First-principles data

YRu2Al2B (P4/mmm)
functional: r2SCAN
calculated band gap: 0.00 eV

hexagonal LaZnAsO (P6₃mc)
functional: HSE06
calculated band gap: 1.82 eV
lab value: LaZnAsO (P4/nmm): optical gap 1.5 eV (direct allowed; weak absorption tail below 3 eV, assigned with bulk data and calculations, optical absorption)

trigonal Zn₃₅Pd₂O₃₉ (P3)
functional: HSE06
calculated band gap: 2.18 eV

tetragonal AgCu₂TaS₄ (P4̄2m)
functional: DD-r2SCANH with spin-orbit coupling
calculated band gap: 3.21 eV

Be2Ge3As2Te (P-4m2)
functional: HSE06
calculated band gap: 1.16 eV

Sr2MgTeO6 (I4/m)
functional: HSE06
calculated band gap: 4.58 eV

CaMn7O12 (Im-3)
functional: r2SCAN
calculated band gap: 0.00 eV

orthorhombic HgZnBeTe₃ (C222₁)
functional: an optimally tuned hybrid with spin-orbit coupling
calculated band gap: 1.93 eV

monoclinic NaBiS₂ (C2/m)
functional: HSE06 with spin-orbit coupling
calculated band gap: 0.64 eV
lab value: NaBiS2 (alloy, Fm-3m): band gap 1.4 eV (nanostructure, optical absorption)

orthorhombic CdZnPBr (I2₁2₁2₁)
functional: HSE06
calculated band gap: 2.27 eV

triclinic PuO₂(SO₄) (P1̄)
functional: HSE06
calculated band gap: 3.39 eV

CrAsO4 (Pnma)
functional: HSE06
calculated band gap: 4.25 eV

cubic La₃In₅O₁₂ (Ia3̄d)
functional: DD-r2SCANH with spin-orbit coupling
calculated band gap: 4.60 eV

TiGeO4 (P2/c)
functional: r2SCAN
calculated band gap: 2.75 eV

rhombohedral Sr₃O₂(OH)₂ (R3̄m)
functional: r2SCAN+rVV10
calculated band gap: 4.20 eV

orthorhombic ordered Ga₀.₅Al₀.₅O (Pna2₁)
functional: r2SCAN
calculated band gap: 0.82 eV

pyrochlore Dy₂Mn₂O₇
functional: HSE06
remark: 4f levels left out
calculated band gap: 2.68 eV

cubic perovskite SrNbO3 (Pm-3m)
functional: r2SCAN+rVV10
calculated band gap: 0.00 eV

monoclinic Li₂HgSiO₄ (Pc)
functional: HSE06
calculated band gap: 3.17 eV

monoclinic Cs₃NbTeS₃ (Pm)
functional: HSE06
calculated band gap: 2.59 eV

Ag (P-3m1)
functional: r2SCAN+rVV10
calculated band gap: 0.00 eV
lab value: Ag (Fm-3m): band gap 0 eV (a metal, no gap)

monoclinic NiZr₂Te₄ (C2/m), ISPIN = 1
functional: r2SCAN
calculated band gap: 0.00 eV

rhombohedral CuAl₃O₆ (R3)
functional: r2SCAN+U
calculated band gap: 1.33 eV

La₂Hf₂O₇ pyrochlore
functional: HSE06
calculated band gap: 6.00 eV
lab value: La2Hf2O7 (Fd-3m): band gap 5.6 eV (film, photoconductivity)